DFT results

Formula; Space group; Theory; V/N [Å³/atom]; experimental value
hcp Pd; P63/mmc; BLYP; 16.4; Pd (Fm-3m): volume 14.75 Å³/atom (diffraction)